Simulation summary

r2SCAN gives Li2CoH7 in Imm2 a volume per atom of 7 Å³ per atom. r2SCAN+rVV10 gives Lu2SnTe4 in C2/c a volume per atom of 33 Å³ per atom. r2SCAN gives Th2SiO6 in C2/c a volume per atom of 13 Å³ per atom. HSE06+D3 gives AlOF in P-3 a volume per atom of 10 Å³ per atom. r2SCAN predicts that VMoO5 in Cc has a volume per atom of 11 Å³ per atom. In the lab, VMoO5 (P4/n) shows a volume of 13.30 Å³/atom (diffraction). r2SCAN+U+rVV10 gives Mn2O(SO4) in I41/amd a volume per atom of 12 Å³ per atom. r2SCAN+rVV10 gives NaMoOCl5 in P1 a volume per atom of 24 Å³ per atom. r2SCAN+U predicts that Li2NiAlO4 in C2/c has a volume per atom of 8 Å³ per atom.